Calculated properties

B3LYP gives ordered Cd0.25Zn0.75S (space group Amm2, No. 38) (+1.6% biaxial strain in the (001) plane, other dimensions held) a theoretical lowest direct bandgap of 3.002 eV. Measurements on Cd0.25Zn0.75S (alloy, P63mc) find a band gap of 3.2 eV (film, optical absorption).

GW (G0W0@HSE06) predicts that zinc-blende MgSe (+2.25% biaxial strain in the (111) plane, other dimensions held) has a theoretical lowest direct bandgap of 4.329 eV. As measured, unstrained MgSe (zinc blende, F-43m) has a band gap of 4.05 eV (300 K).

evGW0@r²SCAN gives chalcopyrite CuInS2 (space group I-42d) (+2% biaxial strain in the (001) plane) a theoretical lowest direct bandgap of 0.455 eV. As measured, unstrained CuInS2 (chalcopyrite, I-42d) has a band gap of 1.53 eV (300 K).

HSEsol gives the potassium indium chloride KInCl3 (space group R3, No. 146) (+1% biaxial strain in the (0001) plane) a theoretical lowest direct bandgap of 3.333 eV.

DFT-HSE06 gives NaScSSe (space group P3m1, No. 156) a theoretical lowest direct bandgap of 3.362 eV.

DFT-HSE06 gives Li7O2Cl3 (space group I4/mmm, No. 139) a theoretical lowest direct bandgap of 6.811 eV.

DSH gives ZnSiN2 (space group R-3m, No. 166) (+1% uniaxial strain along [11-20]) a theoretical lowest direct bandgap of 4.573 eV.

DFT (LDA) predicts that HgPbSe2 (space group Pmc21) has a theoretical lowest direct bandgap of 0.989 eV.

DFT-HSE06 gives Ga2SiSe (space group I-42d, No. 122) (-0.5% biaxial strain in the (100) plane) a theoretical lowest direct bandgap of 1.864 eV.

DFT-HSE06 predicts that ZnScGaSe3Te (space group P1, No. 1) has a theoretical lowest direct bandgap of 2.783 eV.

AM05 predicts that ZnCd3Te4 (space group I-42m) has a theoretical lowest direct bandgap of 0.735 eV.

DSH gives rhombohedral KNbO3 (space group R3m) (+0.5% uniaxial strain along [1-100]) (remark: doubtful: the cells may differ in a second way, such as a distortion that only some of them made, so their differences needn't come from the stated change) a theoretical lowest direct bandgap of 5.665 eV.

WC predicts that the strontium palladium hydride SrPdH6 (space group R-3m, No. 166) (-1.5% uniaxial strain along [0001]) has a theoretical lowest direct bandgap of 2.492 eV.

HSEsol predicts that InBNP (space group R3m, No. 160) (at 5 GPa) has a theoretical lowest direct bandgap of 0.986 eV.

r²SCAN+D3(BJ) gives the barium zinc oxide Ba2ZnO3 (space group Immm, No. 71) a theoretical lowest direct bandgap of 1.208 eV.

HISS predicts that the cadmium tin oxide Cd2SnO4 (space group Pbam, No. 55) has a theoretical lowest direct bandgap of 3.054 eV.